Compound, Space group, Case, Theory, Remark, Result, lab value
Ga2AsSb, Pmm2, -, DFT-PBEsol, -, length of lattice vector a 4.171 Å; lattice constant b 4.171 Å; c lattice constant 17.61 Å, -
Mo2Si4WZr, Pmm2, -, DFT (r2SCAN), -, electronic DOS in a window of about ±0.4 eV centered on the Fermi energy 0.498 states/eV per atom, -
In2BrI, Amm2, "sheet, 2 layers", rev-vdW-DF2, doubtful, harmonic mean of the directional hole effective masses 0.329 m_e, -
CoCdSb4, P21/c, -, DFT-PBE, -, mass density 7.457 g/cm^3; average nearest-neighbor distance ⟨dNN⟩ 2.596 Å; length of lattice vector a 6.742 Å; lattice constant b 6.610 Å; c lattice constant 6.580 Å; β angle of the conventional unit cell 90.15 deg, -
MoS2Se2W, P-6m2, "neutral S_W center, 24-atom supercell", DFT-PBE, doubtful, calculated widest DOS gap near the Fermi level EF 0.251 eV, "MoS2Se2W (alloy, P63/mmc): optical gap = 1.74 eV (nanostructure, UV-Vis absorbance)"
O2Ti(B), C2/m, "(001) surface, slab thickness = 6.3 Å", DFT (r2SCAN), -, surface formation energy 0.6 J/m2, "TiO2 (rutile, P42/mnm): mean surface energy = 2.2 J/m² (anhydrous surface)"
B4HfMg, Pmmm, "Ti_Hf center, Ti doping level: 25%", rSCAN, -, electronic DOS in a window of about ±0.4 eV centered on the Fermi energy 0.217 states/eV per atom, -
Pb3SSeTe, P3m1, -, DFT-PBEsol, -, formation energy -0.5 eV per atom, -
O2SSc2, P63/mmc, "Hf_Sc center, 1-in-12 replacement", DFT-PBE, -, calculated widest DOS gap near the Fermi level EF 1.977 eV; calculated ε(lowest unoccupied) − ε(highest occupied) 0.000 eV, -
Al4O8Si, C2/m, -, DFT-PBEsol, -, cell volume per atom 10 Å³/atom, -
P2Pd2Sr(100), I4/mmm, slab thickness = 6.3 Å, DFT-PBEsol, -, surface formation energy 1.0 J/m2, -
ordered Cd0.25Hg0.75Te, P-43m, -, DFT-PBEsol, -, cell volume per atom 35 Å³/atom, -
As5Ga3In3P, Pmm2, "neutral V_As center (site 1 of 3), relative to the pure elements, supercell of 24 atoms", DFT-PBEsol, doubtful, E_f 2.3 eV, -
alpha-OSn, P4/nmm, -, PBE+D3(BJ), -, cell volume per atom 17 Å³/atom, volume = 17.48 Å³/atom (diffraction)
B1 SrTe, -, "neutral V_Te center, 32-atom supercell", HSE06@PBE, -, calculated widest DOS gap near the Fermi level EF 1.792 eV; calculated ε(lowest unoccupied) − ε(highest occupied) 0.727 eV, undoped SrTe (Fm-3m): smallest direct gap = 3.6 eV (optical spectroscopy)
W2CO, P3m1, "(11-20) surface, 8.8 Å film", DFT-PBE, -, E_vac − EF 4.6 eV, -